Calculated properties

Calculations on tetragonal CoNiGe4 in P4/nmm with DFT-PBE yield a mean atomic volume of 15.5 A^3/atom. Calculations on Sr2ZrTiO6 in I4/m (at 1.5 GPa) with DFT-PBEsol yield a mean atomic volume of 12.6 A^3/atom. Calculations on orthorhombic Ti2CrSi6 in C222 with MACE-MPA-0 (machine-learned potential) yield a mean atomic volume of 13.2 A^3/atom. Calculations on monoclinic ordered Rb0.5K0.5H2N in Pm (+0.75% uniaxial strain along [100]) with DFT (LDA) yield a mean atomic volume of 12.7 A^3/atom. With DFT-PBEsol, we obtain for tetragonal ordered AlP0.5As0.5 in P-4m2 a mean atomic volume of 21.7 A^3/atom. Calculations on trigonal Zn6S4SeTe in P3m1 with Stillinger-Weber (force field) yield a mean atomic volume of 22.0 A^3/atom. With PET-OMAD-S (machine-learned potential), we obtain for eta-Ta2N3 in Pnma a mean atomic volume of 9.8 A^3/atom. Calculations on monoclinic ordered W0.5Mo0.5SSe in Pm (+3% biaxial strain in the (001) plane) with GFN1-xTB (tight binding) (remark: doubtful: it relaxed to a cell whose proportions differ from the given one's by over 8%) yield a mean atomic volume of 18.9 A^3/atom. Calculations on triclinic ordered YGaAl0.5In0.5N3 in P1 (P1 order with 71% unlike pairs) with DFT-PBE yield a mean atomic volume of 14.1 A^3/atom. Calculations on rhombohedral TaSi3C3Sn in R3m with vdW-DF-cx yield a mean atomic volume of 13.4 A^3/atom. Calculations on tetragonal ordered Hf0.75Zr0.25O2 in I-42m (+1% biaxial strain in the (001) plane) with DFT-PBE yield a mean atomic volume of 11.5 A^3/atom. With PBE+D3(BJ), we obtain for trigonal TaMoS2Se2 in P3m1 (-1.5% biaxial strain in the (0001) plane) a mean atomic volume of 18.8 A^3/atom. With DFT-PBEsol, we obtain for rhombohedral ordered Ga0.5Al0.5As0.25Sb0.75 in R3m (-1% biaxial strain in the (0001) plane) a mean atomic volume of 27.1 A^3/atom. Calculations on orthorhombic Pb3HfNb2O9 in Cmmm (+2% biaxial strain in the (100) plane) with PET-MAD-S 1.6 (machine-learned potential) yield a mean atomic volume of 13.9 A^3/atom. Calculations on trigonal Ge3C in P3m1 (-1.6% biaxial strain in the (0001) plane) with DFT-PBE yield a mean atomic volume of 17.3 A^3/atom. Calculations on monoclinic ordered Mg0.125Cd0.875Se0.375Te0.625 in Cm with DFT-PBE yield a mean atomic volume of 33.5 A^3/atom. Experimentally, LuAuSn (F-43m) has a volume of 23.58 Å³/atom (diffraction). Calculations on half-Heusler LuAuSn with MACE-MPA-0 (machine-learned potential) yield a mean atomic volume of 24.4 A^3/atom. Calculations on orthorhombic IrMoO5 in Amm2 (+3.6% biaxial strain in the (001) plane) with MACE-MPA-0 (machine-learned potential) yield a mean atomic volume of 14.4 A^3/atom. Experimentally, unstrained Cs2CuF6 (Fm-3m) has a volume of 19.41 Å³/atom (diffraction). Calculations on cubic Cs2CuF6 in Fm-3m (-1.5% biaxial strain in the (001) plane) with DFT-PBEsol (remark: doubtful) yield a mean atomic volume of 19.1 A^3/atom. Calculations on GeSiCSn in Pmm2 (at 20 GPa) with PET-OMat-S (machine-learned potential) yield a mean atomic volume of 15.7 A^3/atom. When Pb2Se2VO8Cl (P21) at ambient pressure is measured, the volume is 15.75 Å³/atom (293 K, diffraction). Calculations on monoclinic Pb2Se2VO8Cl in P21 (at 6 GPa) with DFT-PBEsol yield a mean atomic volume of 14.1 A^3/atom. As measured, PdTiGe (P-62m) has a volume of 15.52 Å³/atom (293 K, diffraction). With SevenNet-l3i5 (machine-learned potential), we obtain for PdTiGe in P4/nmm a mean atomic volume of 16.4 A^3/atom. With SevenNet-0 (machine-learned potential), we obtain for rhombohedral Zr2NC in R-3m a mean atomic volume of 12.7 A^3/atom. As measured, HfSiO4 (I41/amd) has a volume of 10.73 Å³/atom (diffraction). Calculations on orthorhombic hafnium silicate (HfSiO4) in Cmmm with CHGNet 0.3.0 (machine-learned potential) yield a mean atomic volume of 10.3 A^3/atom. Calculations on rhombohedral ordered Ga0.5Al0.5N in R3m with PBEsol+D3(BJ) yield a mean atomic volume of 10.8 A^3/atom. With DFT-PBEsol, we obtain for Lu2RhCoC2 in Pmmm (+1.5% biaxial strain in the (100) plane) a mean atomic volume of 14.7 A^3/atom. With DFT-PBEsol, we obtain for tetragonal TlCu4Se3 in P4/mmm a mean atomic volume of 18.6 A^3/atom. With DFT-PBE, we obtain for rhombohedral HoFe6Co6C6 in R-3m a mean atomic volume of 9.4 A^3/atom. With DFT-PBEsol, we obtain for Y2PCl3 in P4/mmm (+0.75% biaxial strain in the (100) plane) a mean atomic volume of 26.5 A^3/atom. Experimentally, CsGeI3 (R3m) has a volume of 42.79 Å³/atom (293 K, diffraction). With DFT-PBEsol, we obtain for cubic perovskite cesium germanium iodide a mean atomic volume of 39.7 A^3/atom. Calculations on monoclinic Ag2ZnO2 in P21/c with DFT-PBE yield a mean atomic volume of 15.0 A^3/atom. In the lab, GeTe (Fm-3m) shows a volume of 27.16 Å³/atom (diffraction). Calculations on alpha-germanium telluride in R3m with DFT-PBEsol yield a mean atomic volume of 26.0 A^3/atom.